Computed values

At the GW (G0W0@HSE06) level, AgGaGeSe4 (space group I-4) (+2.4% uniaxial strain along [100]) shows a computed bandgap of 2.53 eV. Experimentally, unstrained Ag0.5Ga0.5Ge0.5Se2 (alloy, I-42d) has a band gap of 1.85 eV (optical absorption).
At the GW (G0W0@HSE06) level, B₃N₂P (space group Imm2, No. 44) (+3.6% isotropic strain within the (100) plane) shows a computed bandgap of 1.57 eV.
At the LDA (VWN) level, Bi₂S₂Te (space group C2/m, No. 12) shows a computed bandgap of 0.83 eV.
At the DFT-LDA level, TaNb2Ge6 (space group C222) shows a computed bandgap of 0.00 eV.